{"compound": "ordered Ta0.5Nb0.5C", "space_group": "#187", "method": "PET-OMat-S (machine-learned potential)", "G_VRH [GPa]": 57.10, "E_Hill [GPa]": 158.1}
{"compound": "WZ AlAs", "measured": "AlAs (F-43m): shear modulus = 42.4 GPa, Young's modulus = 116 GPa", "method": "PET-MAD-S 1.6 (machine-learned potential)", "G_VRH [GPa]": 39.75, "E_Hill [GPa]": 100.1, "C11 [GPa]": 128.8, "C12 [GPa]": 46.61, "C13 [GPa]": 31.11, "C33 [GPa]": 147.6}
{"compound": "In1 N6 Sc2 Y3", "space_group": "#156", "method": "PET-MAD-S 1.6 (machine-learned potential)", "G_VRH [GPa]": 113.9, "E_Hill [GPa]": 277.9, "C11 [GPa]": 325.7, "C12 [GPa]": 89.19, "C13 [GPa]": 78.05, "C33 [GPa]": 345.4}
{"compound": "Mo1 Se9 W2", "space_group": "#65", "method": "PET-MAD-S 1.6 (machine-learned potential)", "G_VRH [GPa]": 23.55, "E_Hill [GPa]": 62.98, "VRH Poisson's ratio": 0.337, "longitudinal wave velocity of the polycrystalline aggregate [km/s]": 4.312, "transverse wave speed c_T in a polycrystalline solid [km/s]": 2.137, "Debye temperature from elastic wave velocities [K]": 226.1}
{"compound": "wurtzite CuCl", "space_group": "P63mc", "measured": "CuCl (F-43m): shear modulus = 8.9 GPa, Young's modulus = 24.8 GPa", "method": "PBE+D3(BJ)", "G_VRH [GPa]": 8.26, "E_Hill [GPa]": 23.63, "C11 [GPa]": 64.13, "C12 [GPa]": 50.32, "C13 [GPa]": 51.44}
{"compound": "ordered BiTe0.5Se0.5", "space_group": "#156", "method": "PET-OMat-S+D3(BJ) (machine-learned potential)", "G_VRH [GPa]": 18.40, "E_Hill [GPa]": 48.12, "C11 [GPa]": 68.02, "C12 [GPa]": 26.08, "C13 [GPa]": 32.82, "C33 [GPa]": 56.19}
{"compound": "zinc-blende AlSb", "measured": "shear modulus = 31.9 GPa, Young's modulus = 83 GPa (polycrystal, 298 K)", "method": "PET-OMat-S (machine-learned potential)", "G_VRH [GPa]": 28.23, "E_Hill [GPa]": 71.11, "ΔE relative to the WZ phase [meV/atom]": -3.62}
{"compound": "rock-salt SnSe", "measured": "SnSe (Pnma): longitudinal speed of sound = 2730 m/s (ultrasonic pulse echo), transverse speed of sound = 1250 m/s (ultrasonic pulse echo); SnSe (α, Pnma): shear modulus = 16 GPa, Young's modulus = 39 GPa, Poisson's ratio = 0.22", "method": "GGA-PBEsol", "remark": "doubtful", "G_VRH [GPa]": 32.75, "E_Hill [GPa]": 82.36, "C44 [GPa]": 18.71, "VRH Poisson's ratio": 0.258, "longitudinal wave velocity of the polycrystalline aggregate [km/s]": 3.999, "transverse wave speed c_T in a polycrystalline solid [km/s]": 2.285}
{"compound": "Ba3 Hf2 O9 Ta1", "space_group": "#123", "method": "SevenNet-0 (machine-learned potential)", "G_VRH [GPa]": 85.00, "E_Hill [GPa]": 216.8, "C11 [GPa]": 296.2, "C12 [GPa]": 91.94, "C13 [GPa]": 93.28, "C33 [GPa]": 296.7}
{"compound": "As1 Br1 Cd2", "space_group": "#156", "method": "PET-OMAD-S+D3(BJ) (machine-learned potential)", "remark": "doubtful: the cell is unstable against strain in DFT", "G_VRH [GPa]": 7.37, "E_Hill [GPa]": 20.63, "C11 [GPa]": 69.55, "C12 [GPa]": 47.02, "C13 [GPa]": 16.14, "C33 [GPa]": 39.12}
{"compound": "Ca1 F2", "space_group": "#225", "measured": "shear modulus = 40.9 GPa (polycrystal), Young's modulus = 110 GPa (295.5 K, Hill average of single-crystal constants), C11 = 164 GPa (single crystal, 300 K), C12 = 43.98 GPa (single crystal, 298 K), C44 = 34.13 GPa (single crystal, 293 K)", "method": "GGA-PBEsol", "G_VRH [GPa]": 42.21, "E_Hill [GPa]": 109.0, "C11 [GPa]": 166.8, "C12 [GPa]": 47.05, "C44 [GPa]": 33.30}
{"compound": "Al4 Ni1 Pt1 Ru2", "space_group": "#166", "method": "PET-OMat-S (machine-learned potential)", "G_VRH [GPa]": 87.23, "E_Hill [GPa]": 226.4, "C11 [GPa]": 318.5, "C12 [GPa]": 126.5, "C13 [GPa]": 113.9, "C33 [GPa]": 332.7}
{"compound": "Br1 Sb1 Sn2", "space_group": "#187", "system": "on the lattice of Sn2SbCl", "method": "PET-OMAD-S (machine-learned potential)", "G_VRH [GPa]": 11.66, "E_Hill [GPa]": 32.32, "C11 [GPa]": 54.07, "C12 [GPa]": 40.19, "C13 [GPa]": 45.84, "C33 [GPa]": 55.56}
{"compound": "Ag1 Ga1 O4 Sr2", "space_group": "#123", "method": "MACE-MPA-0 (machine-learned potential)", "G_VRH [GPa]": 33.22, "E_Hill [GPa]": 88.54, "C11 [GPa]": 161.9, "C12 [GPa]": 54.41, "C13 [GPa]": 51.21, "C33 [GPa]": 156.7}
{"compound": "Al1 W2", "space_group": "#136", "method": "MACE-MPA-0 (machine-learned potential)", "G_VRH [GPa]": 96.67, "E_Hill [GPa]": 257.4, "C11 [GPa]": 394.7, "C12 [GPa]": 214.4, "C13 [GPa]": 150.0, "C33 [GPa]": 468.7}
{"compound": "Li3Au5", "space_group": "P3m1", "method": "PET-OMat-S (machine-learned potential)", "G_VRH [GPa]": 11.10, "E_Hill [GPa]": 31.50, "C11 [GPa]": 82.99, "C12 [GPa]": 70.71, "C13 [GPa]": 46.63, "C33 [GPa]": 93.27}
{"compound": "Si2 Ta1 Ti1", "space_group": "#25", "method": "MACE-MPA-0 (machine-learned potential)", "G_VRH [GPa]": 47.12, "E_Hill [GPa]": 124.5, "VRH Poisson's ratio": 0.321, "longitudinal wave velocity of the polycrystalline aggregate [km/s]": 4.787, "transverse wave speed c_T in a polycrystalline solid [km/s]": 2.458, "Debye temperature from elastic wave velocities [K]": 331.1}
{"compound": "Cd1 Pb1 Se2", "space_group": "#166", "method": "GGA-PBEsol", "G_VRH [GPa]": 24.69, "E_Hill [GPa]": 65.45, "C11 [GPa]": 93.92, "C12 [GPa]": 45.86, "C13 [GPa]": 49.05}
{"compound": "In2 La1 N3", "space_group": "#164", "method": "PET-OMAD-S (machine-learned potential)", "G_VRH [GPa]": 96.87, "E_Hill [GPa]": 238.9, "C11 [GPa]": 298.8, "C12 [GPa]": 101.5, "C13 [GPa]": 36.77, "C33 [GPa]": 394.9}
{"compound": "Pd1 Pt2 Ru1 Si4", "space_group": "#6", "method": "PET-OMat-S (machine-learned potential)", "G_VRH [GPa]": 75.32, "E_Hill [GPa]": 197.8}
{"compound": "Cd4 Se1 Te6 Zn3", "space_group": "#160", "method": "PET-MAD-S 1.6 (machine-learned potential)", "G_VRH [GPa]": 17.64, "E_Hill [GPa]": 46.46, "C11 [GPa]": 68.81, "C12 [GPa]": 29.19, "C13 [GPa]": 26.43, "C33 [GPa]": 79.75}
{"compound": "O1 Sb1", "space_group": "#221", "method": "MACE-MPA-0 (machine-learned potential)", "G_VRH [GPa]": 28.31, "E_Hill [GPa]": 78.75, "C11 [GPa]": 181.0, "C12 [GPa]": 90.07, "C44 [GPa]": 20.41, "VRH Poisson's ratio": 0.391}
{"compound": "Nb1 O4 Yb1", "space_group": "#65", "method": "MACE-MPA-0 (machine-learned potential)", "G_VRH [GPa]": 40.06, "E_Hill [GPa]": 108.3, "VRH Poisson's ratio": 0.352, "longitudinal wave velocity of the polycrystalline aggregate [km/s]": 5.177, "transverse wave speed c_T in a polycrystalline solid [km/s]": 2.476, "Debye temperature from elastic wave velocities [K]": 344.2}
{"compound": "C4 Mo3 Si2 Ta3", "space_group": "#156", "method": "PET-OMat-S (machine-learned potential)", "G_VRH [GPa]": 129.5, "E_Hill [GPa]": 330.8, "C11 [GPa]": 398.9, "C12 [GPa]": 153.6, "C13 [GPa]": 192.3, "C33 [GPa]": 350.0}